r2SCAN meta-GGA run on Hf10Mo3Si (space group #194) finished: calculated band gap = 0.00 eV
HSE06 hybrid DFT run on K2Be(SO4)2 (space group #143) finished: calculated least direct gap = 6.47 eV, density = 2.29 g/cm³, energy above competing phases = 67 meV/atom
DFT (PBE) run on Fe(OH)Cl (space group #26) finished: formation energy = -0.85 eV/atom
r2SCAN meta-GGA run on ZrCo2Be (space group #225) finished: net magnetic moment = 0.00 μB/atom
DD-r²SCANH with spin-orbit coupling run on CuScS2 (space group Pnma) finished: calculated band gap = 2.14 eV; vs observed: CuScS2 (P3m1): band gap 2.05 eV (powder, diffuse reflection spectroscopy)
r2SCAN meta-GGA run on Mg2BN2F (space group #44) finished: shear modulus = 27 GPa, Young's modulus = 73 GPa
r²SCAN+rVV10 run on SeS2 (space group #5) (remark: the crystal is unstable) finished: energy given off on taking up O2 = 3.25 eV per molecule
r²SCAN+U run on LiCuNiF5 (space group #15) finished: formation energy = -2.29 eV/atom